At the HSE06 hybrid DFT level, N substituting for O in Zn2BiSbO6 (R-3) (1 in 18) (remark: doubtful: the run may have ended in a false, metastable or unconverged electronic or spin state) shows a calculated widest band gap in the vicinity of the Fermi level of 2.419 eV, a calculated energy gap between occupied and unoccupied states of 0.000 eV, a net spin magnetisation per cell of 0.000 Bohr magnetons and a largest atomic spin magnetic moment of 0.000 Bohr magnetons.
According to rev-vdW-DF2, a Na(Al) center in chalcopyrite silver aluminium diselenide (I-42d, no. 122) (doped with 25% sodium) (remark: doubtful) has a calculated widest band gap in the vicinity of the Fermi level of 0.986 eV. Experimentally, undoped AgAlSe2 (I-42d) has a band gap of 2.55 eV.
At the GW (G0W0@PBEsol) level, a V(Se)⁰ center (site 3 of 6) in Rb2Si2Se5 (C2/c, no. 15) (36 atoms/cell) shows a calculated widest band gap in the vicinity of the Fermi level of 3.825 eV and a calculated energy gap between occupied and unoccupied states of 3.825 eV.
At the HISS level, Cl substituting for O in Ba2IrO4 (P4/mmm) (1 in 16) (remark: not the ground state) shows a calculated widest band gap in the vicinity of the Fermi level of 2.560 eV, a calculated energy gap between occupied and unoccupied states of 2.560 eV, a net spin magnetisation per cell of 11 Bohr magnetons and a largest atomic spin magnetic moment of 1.494 Bohr magnetons. When Ba2IrO4 (I4/mmm) is measured, the band gap is 0.11 eV (film, 295 K, optical absorption edge).
According to SCAN0, a Bi(Si) center in MgCa2Li4Si2N6 (C2/m, no. 12) (sublattice concentration 1/4) (remark: doubtful) has a calculated widest band gap in the vicinity of the Fermi level of 2.492 eV.
According to DD-RSH-CAM, a Sb(As) center (site 4 of 4) in Ga6InAs7 (I-4m2, no. 119) (sublattice concentration 1/35) has a calculated widest band gap in the vicinity of the Fermi level of 1.112 eV and a calculated energy gap between occupied and unoccupied states of 1.112 eV.
According to r2SCAN meta-GGA, Cd4KP3 (R-3m, no. 166) has a calculated widest band gap in the vicinity of the Fermi level of 0.338 eV and a calculated energy gap between occupied and unoccupied states of 0.338 eV.
At the HSE06 hybrid DFT level, Ga5Al3As4Sb4 (Cm) shows a calculated widest band gap in the vicinity of the Fermi level of 0.779 eV and a calculated energy gap between occupied and unoccupied states of 0.779 eV.
According to SCAN0, an In(Al)⁰ center in Al2In3N5 (R-3m, no. 166) (70 atoms/cell) has a calculated widest band gap in the vicinity of the Fermi level of 3.547 eV and a calculated energy gap between occupied and unoccupied states of 3.547 eV. Experiment gives Al0.40In0.60N (alloy, P63mc) an optical gap of 2.3 eV (film, 298 K, apparent gap, high residual carrier concentration, optical transmittance).
At the GGA-PBEsol level, a Ge(Se) center in Ga2Se2Te (I4_1md, no. 109) (sublattice concentration 1/16) shows a calculated widest band gap in the vicinity of the Fermi level of 1.563 eV and a calculated energy gap between occupied and unoccupied states of 1.563 eV.
According to HSE06 hybrid DFT, S substituting for Br (next to 3 Na and 3 Sn) in a sheet of NaSnBr3 (1 in 12) has a calculated widest band gap in the vicinity of the Fermi level of 2.239 eV and a calculated energy gap between occupied and unoccupied states of 0.000 eV.
According to r2SCAN+rVV10, ZrS2 (P63mc) has a calculated widest band gap in the vicinity of the Fermi level of 1.283 eV and a calculated energy gap between occupied and unoccupied states of 1.283 eV. Experiment gives ZrS2 (1T, P-3m1) a band gap of 1.7 eV.
According to r2SCAN meta-GGA, a Cl(i)⁰ center in InCdRbCl6 (P312, no. 149) (27 atoms/cell) (remark: doubtful) has a calculated widest band gap in the vicinity of the Fermi level of 2.114 eV.
According to HSE06+D3(BJ), Ti2Cl3I3 (P-62m, no. 189) has a calculated widest band gap in the vicinity of the Fermi level of 1.675 eV and a calculated energy gap between occupied and unoccupied states of 1.675 eV.
According to r2SCAN meta-GGA, a Li(Al) center (site 2 of 2) in rhombohedral tetraaluminium tricarbide (sublattice concentration 1/16) (remark: doubtful: the moment doesn't fit the electron count, so bands are partly filled on this k-mesh) has a calculated widest band gap in the vicinity of the Fermi level of 2.050 eV and a calculated energy gap between occupied and unoccupied states of 0.000 eV. As measured, undoped Al4C3 (R-3m) has a band gap of 3.0 eV (approximate value).
According to r2SCAN+D3(BJ), N substituting for S in KScS2 (R-3m) (3.12% N) has a calculated widest band gap in the vicinity of the Fermi level of 2.131 eV and a calculated energy gap between occupied and unoccupied states of 0.000 eV.
At the GGA-PBEsol level, a Mg(Zn)⁰ center (site 1 of 3) in Zn3Cd2MgTe6 (Cm, no. 8) (36 atoms/cell) shows a calculated widest band gap in the vicinity of the Fermi level of 1.058 eV and a calculated energy gap between occupied and unoccupied states of 1.058 eV.
According to r2SCAN+rVV10, a Cu(Pd) center in PdK2S2 (Immm, no. 71) (sublattice concentration 1/7) has a calculated widest band gap in the vicinity of the Fermi level of 0.663 eV and a calculated energy gap between occupied and unoccupied states of 0.663 eV.
At the HSE06 hybrid DFT level, CuAg2PTe4 (I-4, no. 82) shows a calculated widest band gap in the vicinity of the Fermi level of 0.693 eV and a calculated energy gap between occupied and unoccupied states of 0.693 eV.
At the HSE06 hybrid DFT level, a V(Zn)⁰ center in ZnCdMg4O6 (C2/m, no. 12) (48 atoms/cell) shows a calculated widest band gap in the vicinity of the Fermi level of 3.754 eV, a calculated energy gap between occupied and unoccupied states of 0.194 eV, a net spin magnetisation per cell of 2 Bohr magnetons and a largest atomic spin magnetic moment of 0.365 Bohr magnetons.
According to DD-RSH-CAM, a neutral Cd vacancy in CdHgZn2Te4 (Amm2) (32-atom cell) (remark: doubtful: a hybrid seldom loses a moment, so this one has probably kept a false state from its start) has a calculated widest band gap in the vicinity of the Fermi level of 1.087 eV, a calculated energy gap between occupied and unoccupied states of 0.000 eV, a net spin magnetisation per cell of 0.000 Bohr magnetons and a largest atomic spin magnetic moment of 0.000 Bohr magnetons.
At the HSE06 hybrid DFT level, a V(O)⁰ center (site 1 of 2) in LuH2O2Cl (P2_1/m, no. 11) (24 atoms/cell) shows a calculated widest band gap in the vicinity of the Fermi level of 5.989 eV and a calculated energy gap between occupied and unoccupied states of 5.989 eV.
According to HSE06+D3, a V(Be)⁰ center in Be2Cl3I (Cm, no. 8) (36 atoms/cell) has a calculated widest band gap in the vicinity of the Fermi level of 3.549 eV and a calculated energy gap between occupied and unoccupied states of 2.763 eV.
According to rev-vdW-DF2, a P(Se) center in NbCu3S3Se (R3m, no. 160) (sublattice concentration 1/4) has a calculated widest band gap in the vicinity of the Fermi level of 1.417 eV and a calculated energy gap between occupied and unoccupied states of 0.000 eV.
According to r2SCAN meta-GGA, an Al(Pb) center (site 3 of 4) in Pb8Se5Te3 (P2/m, no. 10) (sublattice concentration 1/16) (remark: doubtful: this method may have relaxed the cell to another structure than the given one) has a calculated widest band gap in the vicinity of the Fermi level of 0.858 eV.
According to HISS, GaIn3N4 (P-4m2, no. 115) has a calculated widest band gap in the vicinity of the Fermi level of 1.563 eV and a calculated energy gap between occupied and unoccupied states of 1.563 eV.
At the HSE06 hybrid DFT level, Zn3HgTe4 (P1, no. 1) shows a calculated widest band gap in the vicinity of the Fermi level of 1.407 eV and a calculated energy gap between occupied and unoccupied states of 1.407 eV.
At the r2SCAN0 level, a Ge(Sn) center in Zr3Sn2Se8 (C2/m, no. 12) (sublattice concentration 1/4) shows a calculated widest band gap in the vicinity of the Fermi level of 2.074 eV and a calculated energy gap between occupied and unoccupied states of 2.074 eV.
At the BEEF-vdW level, PbMn2I6 (C2/m) shows a calculated widest band gap in the vicinity of the Fermi level of 1.454 eV and a calculated energy gap between occupied and unoccupied states of 1.454 eV.
At the r2SCAN meta-GGA level, a Se(I) center (site 1 of 2) in Pb2KRbI6 (R3, no. 146) (sublattice concentration 1/18) (remark: doubtful: the moment doesn't fit the electron count, so bands are partly filled on this k-mesh) shows a calculated widest band gap in the vicinity of the Fermi level of 2.064 eV and a calculated energy gap between occupied and unoccupied states of 0.000 eV.
At the evGW0@r2SCAN level, Al2PSb (Cm) shows a calculated widest band gap in the vicinity of the Fermi level of 1.455 eV and a calculated energy gap between occupied and unoccupied states of 1.455 eV.
According to DD-PBE0, a neutral H vacancy (site 1 of 2) in Rb2SiH5F (I4mm) (36-atom cell) (remark: doubtful) has a calculated widest band gap in the vicinity of the Fermi level of 3.203 eV.